VZrN$_2$ (P4/mmm) (lattice parameters set to ZrTiN$_2$ values) was studied in MACE-MPA-0 (machine-learned potential), where its bulk modulus equals 190 GPa.
Within GGA-PBE, ordered Mg$_{0.5}$Cd$_{0.5}$Ag (Fm$\bar{3}$m) is found to have a bulk modulus of 71 GPa.
Within r²SCAN, ThBiSe (P4/nmm) is found to have a bulk modulus of 77 GPa.
ordered Hg$_{0.75}$Zn$_{0.25}$Te (P$\bar{4}$m2) was studied in Stillinger-Weber (force field), where its bulk modulus equals 45 GPa.
Within MACE-MPA-0 (machine-learned potential), Co$_5$Fe$_3$ (Pmm2) is found to have a bulk modulus of 202 GPa.
Al$_3$Ir (P$\bar{6}$m2) was studied in GGA-PBEsol, where its bulk modulus equals 122 GPa.
Within GGA-PBEsol, CrNbN2 (Fd-3m) is found to have a bulk modulus of 302 GPa.
AlGaInP$_3$ (Imm2) was studied in GFN1-xTB (tight binding), where its bulk modulus equals 72 GPa.
GaYN$_2$ (P3m1) was studied in DFT-LDA, where its bulk modulus equals 137 GPa.
Within SevenNet-0 (machine-learned potential), MgCuO2 (P3m1) is found to have a bulk modulus of 109 GPa.
ordered Ge$_{0.5}$Si$_{0.5}$O$_2$ (Cmmm) was studied in rigid-ion Morse (force field), where its bulk modulus equals 295 GPa.
Within WC, wurtzite cadmium(II) telluride is found to have a bulk modulus of 42 GPa. Measurements on CdTe (zincblende, F-43m) find a bulk modulus of 42 GPa.
PtCoFe$_2$ (Amm2) was studied in MACE-MPA-0 (machine-learned potential), where its bulk modulus equals 196 GPa.
Al$_5$PtNi (R3m) was studied in PET-OMat-S (machine-learned potential), where its bulk modulus equals 108 GPa.
Within GGA-PBEsol, Y$_2$ScN$_3$ (P$\bar{3}$m1) (lattice parameters set to GdY$_2$N$_3$ values) is found to have a bulk modulus of 121 GPa.
PbCsCl$_2$Br (P4/mmm) was studied in PET-OMAD-S+D3(BJ) (machine-learned potential), where its bulk modulus equals 25 GPa.
Within GGA-PBEsol, Al$_2$Ba (Fd$\bar{3}$m) is found to have a bulk modulus of 47 GPa.
Within MACE-MPA-0 (machine-learned potential), TiPdSi$_2$ (Pmn2$_1$) is found to have a bulk modulus of 118 GPa.
ordered InP$_{0.25}$As$_{0.75}$ (P3m1) was studied in GFN1-xTB (tight binding), where its bulk modulus equals 56 GPa.
Within GGA-PBEsol, C40 TaSi2 (P6422) is found to have a bulk modulus of 197 GPa. Experiment gives it a bulk modulus of 192.5 GPa (295 K, resonant ultrasound spectroscopy).
MnNa$_2$F$_6$ (Fm$\bar{3}$m) was studied in MACE-MPA-0 (machine-learned potential), where its bulk modulus equals 23 GPa.
ordered Mg$_{0.8}$Zn$_{0.2}$O (I4/m) was studied in MACE-MPA-0 (machine-learned potential), where its bulk modulus equals 154 GPa.
Within MACE-MPA-0 (machine-learned potential), NiCoFeHf (Pmm2) is found to have a bulk modulus of 150 GPa.
Within SevenNet-0 (machine-learned potential), Ni$_6$Pt$_2$GeSi$_7$ (Pm) is found to have a bulk modulus of 152 GPa.
Within MACE-MPA-0+D3(BJ) (machine-learned potential), InSc$_5$N$_6$ (C2/m) is found to have a bulk modulus of 207 GPa.
Within GGA-PBE, LiAlS2 (P3m1) is found to have a bulk modulus of 39 GPa.
Within PW91, rock-salt InN (Fm-3m) is found to have a bulk modulus of 161 GPa. Experiment gives it a bulk modulus of 163 GPa (rock-salt, high-pressure phase, zero-pressure value, energy-dispersive XRD).
Within GGA-PBE, NiZn$_2$O$_3$ (P$\bar{3}$m1) (lattice parameters set to Mn$_2$NiO$_3$ values) is found to have a bulk modulus of 145 GPa.
Ga$_8$P$_3$As$_2$Sb$_3$ (Pm) was studied in SevenNet-0 (machine-learned potential), where its bulk modulus equals 53 GPa.
L12 Ni$_3$Pt (Pm$\bar{3}$m) (lattice parameters set to PtCu$_3$ values) was studied in PET-OMat-S (machine-learned potential), where its bulk modulus equals 148 GPa.
Within SevenNet-0 (machine-learned potential), Ni$_3$IrSi$_8$ (Cmmm) is found to have a bulk modulus of 147 GPa.
rock-salt stannous sulfide (Fm$\bar{3}$m) was studied in DFT-LDA, where its bulk modulus equals 65 GPa. Experimentally, SnS (gamma) has a bulk modulus of 86 GPa.